Crystal, Space group, System, Functional, Remark, Result, experiment
Cu7Ni, Fm-3m, -2.4% biaxial strain in the (001) plane, rSCAN, -, density of states within about 0.2 eV of the Fermi level 0.303 states/eV per atom, -
SnGeTe₄, #36, -, DFT (LDA), -, density of states within about 0.4 eV of the Fermi level 0.486 states/eV per atom, -
spinel CdCr₂S₄, -, +0.75% biaxial strain parallel to (001), DFT-PBE, -, mean electron effective mass 0.24 electron masses, -
Li4SiGeO6, Cm, "+2.4% uniaxial strain along [001], other dimensions held", vdW-DF2, -, mean electron effective mass 0.64 electron masses, -
ZrNbCN, #123, -, DFT-r2SCAN, -, volume 11.8 Å³ per atom, -
PbMnTe2, C2/m, on the lattice of CaMnTe2, DFT (LDA), -, largest spin moment on one atom 4.549 μB, -
CoIr2Si6, I4/mmm, -, LDA (VWN), -, density of states within about 0.2 eV of the Fermi level 0.349 states/eV per atom, -
HfZr, #187, -, DFT-PBE, -, bulk modulus 106 GPa, -
B4 ZnO, -, -, DFT-PBEsol, -, volume 11.9 Å³ per atom, volume 11.80 Å³/atom (diffraction)
Ru₂GeSi, #123, -2% biaxial strain parallel to (110), revTPSS, -, density of states within about 0.2 eV of the Fermi level 0.151 states/eV per atom, -
Ge₂SbGaTe₅, #156, +1.5% biaxial strain parallel to (0001), rev-vdW-DF2, -, strain normal to the (0001) plane -1.766 %, -
TiMoH, #8, "under biaxial strain of -2.4% in the (100) plane, other dimensions fixed", DFT-PBE, -, mean distance to the nearest neighbour 1.829 Å; shortest distance from Ti to its first shell of neighbours 1.856 Å; longest distance from Ti to its first shell of neighbours 1.856 Å, -
wurtzite ZnSe, -, -, HSE06@PBE, -, computed band gap 2.40 eV, "band gap 2.83 eV (wurtzite, 300 K)"
Ni3In2S2, R-3m, -, DFT (LDA), -, computed band gap 0.00 eV, -
Ga₂AlAs₃, #156, -, DFT-PBEsol, -, volume 22.8 Å³ per atom, -
GaIn2NAs2, I-4m2, -, r2SCAN+rVV10, -, computed band gap 0.00 eV, -
TiGe, #225, -, DFT-PBEsol, -, volume 16.8 Å³ per atom, -
CdMnO₂, #166, -1.2% biaxial strain parallel to (0001), DFT-PBE, -, volume 12.2 Å³ per atom, -
Ge₃Si₅, #38, "under biaxial strain of +4.5% in the (001) plane, other dimensions fixed", GFN1-xTB (tight binding), -, "energy relative to the unstrained cell 42.72 meV/atom; mean in-plane stress, positive in tension 5.698 GPa", -
HfW2Mo3N6, P-3m1, +0.75% biaxial strain in the (11-20) plane, PET-OMAD-S (machine-learned potential), -, "energy relative to the unstrained cell 2.453 meV/atom; mean in-plane stress, positive in tension 4.987 GPa", -
Mn₃Co₃AsP₂, #189, +6.75% [11̄00]/[112̄0] shear strain, DFT-PBE, -, net magnetic moment 1.02 μB per atom, -
LiBiO₃, #167, -, DFT-PBEsol, without LO-TO splitting, highest zone-center phonon frequency 621 cm⁻¹, -
1T-HfS₂, -, -, GW (G₀W₀@PBE), -, computed smallest direct gap 2.693 eV, -
Pt₂GeSi, #31, -, DFT-PBEsol, -, density of states within about 0.2 eV of the Fermi level 0.237 states/eV per atom, -